Ba3N (P63/mcm): calculated and measured properties

Band gap
- calculated, PBEsol: 0.00 eV
- calculated, r2SCAN+rVV10: 0.00 eV
- calculated, r2SCAN+D4: 0.00 eV
- calculated, PBE: 0.00 eV
- calculated, MS2: 0.00 eV
- calculated, LDA: 0.00 eV
- calculated, PW91: 0.00 eV
- calculated, AM05: 0.00 eV
- calculated, HSE06: 0.00 eV
- calculated, r2SCAN+D3: 0.00 eV
- calculated, PBE+D3: 0.00 eV
- lab: 0 eV (metallic, no gap)

Lattice constant c
- calculated, PBE: 7.057 Å
- calculated, PBEsol: 6.923 Å
- lab: 7.05 Å (experimental cell)

Lattice constant a
- calculated, PBE: 7.712 Å
- calculated, PBEsol: 7.536 Å
- lab: 7.642 Å (293 K)
- lab: 7.642 Å (experimental cell)